Simulation summary

- Ag2PdSn (space group P21/m): DFT (r2SCAN) lattice parameter a 4.917 Å, b lattice parameter 4.747 Å, c-axis lattice parameter 6.097 Å, ρ 10.29 g/cm3, average nearest-neighbor distance 2.814 Å, conventional-cell β 90.52 deg
- GeSi2Sn3 (space group I-4m2): hybrid DFT (HSE06) lattice parameter a 4.273 Å, c-axis lattice parameter 18.13 Å, ρ 4.865 g/cm3, average nearest-neighbor distance 2.611 Å
- ordered Zn0.5Cd0.5S0.25Se0.25Te0.5 (space group Amm2): DFT (PBEsol) lattice parameter a 4.200 Å, b lattice parameter 8.551 Å, c-axis lattice parameter 12.06 Å, ρ 5.533 g/cm3, average nearest-neighbor distance 2.510 Å, shortest bond length from S to its first coordination sphere 2.420 Å
- strontium stannate (space group Imma), +3.6% uniaxial strain along [010]: hybrid DFT (HSE06) lattice parameter a 5.679 Å, b lattice parameter 8.340 Å, c-axis lattice parameter 5.701 Å, ρ 6.256 g/cm3, average nearest-neighbor distance 2.152 Å, shortest bond length from Sn to its first coordination sphere 2.040 Å [experiment: unstrained SrSnO3 (orthorhombic, Pnma): density 6.56 g/cm³ (powder, X-ray density)]
- Li7Al (space group P-1): DFT (r2SCAN) lattice parameter a 5.105 Å, b lattice parameter 5.173 Å, c-axis lattice parameter 5.925 Å, ρ 0.844 g/cm3, average nearest-neighbor distance 2.832 Å
- In2SnTe (space group I-42d): DFT (r2SCAN) lattice parameter a 6.606 Å, c-axis lattice parameter 13.40 Å, ρ 5.407 g/cm3, average nearest-neighbor distance 2.837 Å
- Ga8P4As3Sb (space group P3m1), -1% uniaxial strain along [11-20]: DFT (r2SCAN) lattice parameter a 3.957 Å, c-axis lattice parameter 26.18 Å, ρ 4.844 g/cm3, average nearest-neighbor distance 2.398 Å, average transverse strain 0.215 %
- Be2CsI5 (space group C2): DFT (r2SCAN) lattice parameter a 12.17 Å, b lattice parameter 6.202 Å, c-axis lattice parameter 8.348 Å, ρ 4.188 g/cm3, average nearest-neighbor distance 2.595 Å, conventional-cell β 98.56 deg
- CNbV2 (space group Cmcm): DFT (r2SCAN) lattice parameter a 3.090 Å, b lattice parameter 8.873 Å, c-axis lattice parameter 6.925 Å, ρ 7.235 g/cm3, average nearest-neighbor distance 2.248 Å
- CdMnSe2 (space group Cm), +0.8% biaxial strain in the (001) plane: DFT (r2SCAN) lattice parameter a 7.383 Å, b lattice parameter 4.293 Å, c-axis lattice parameter 7.307 Å, ρ 4.953 g/cm3, average nearest-neighbor distance 2.572 Å, shortest bond length from Mn to its first coordination sphere 2.540 Å
- Al3Cd2Rh (space group R-3m), at 10 GPa: DFT (r2SCAN) lattice parameter a 5.214 Å, c-axis lattice parameter 11.97 Å, ρ 7.223 g/cm3, average nearest-neighbor distance 2.634 Å, mean Cd-site bond distance (CN = 16) 3.027 Å
- Br3CsYb (space group Pm-3m): hybrid DFT (HSE06) (remark: doubtful: two programs disagree under PBEsol) lattice parameter a 5.692 Å, average nearest-neighbor distance 3.082 Å
- β-gallium(III) selenide (space group Cc), +1% uniaxial strain along [001]: DFT (r2SCAN) lattice parameter a 6.732 Å, b lattice parameter 11.77 Å, c-axis lattice parameter 6.757 Å, ρ 4.944 g/cm3, average nearest-neighbor distance 2.387 Å, shortest bond length from Se to its first coordination sphere 2.337 Å [experiment: Ga2Se3 (Cc): a = 6.66 Å (diffraction structure determination, on the paper's own axes)]
- ordered Ca3Sn0.5Si0.5O (space group P4/mmm), +2.4% biaxial strain in the (110) plane: DFT (r2SCAN) lattice parameter a 6.788 Å, c-axis lattice parameter 4.877 Å, ρ 3.100 g/cm3, average nearest-neighbor distance 2.592 Å, shortest bond length from Si to its first coordination sphere 3.327 Å, largest Si–ligand distance in the first coordination shell 3.473 Å
- beta-tridymite SiO2 (space group P63/mmc): DFT (r2SCAN) lattice parameter a 5.236 Å, c-axis lattice parameter 8.541 Å, ρ 1.968 g/cm3, average nearest-neighbor distance 1.603 Å [experiment: a = 5.01, c = 8.18 Å (α-tridymite, hexagonal cell), density 2.19 g/cm³ (high tridymite (hexagonal, Z = 4), above 420 C, crystallographic)]
- La2PdAs2 (space group P63/mmc), at 1 GPa: DFT (r2SCAN) lattice parameter a 4.385 Å, c-axis lattice parameter 15.07 Å, ρ 7.066 g/cm3, average nearest-neighbor distance 2.869 Å, shortest bond length from Pd to its first coordination sphere 2.532 Å, largest Pd–ligand distance in the first coordination shell 2.532 Å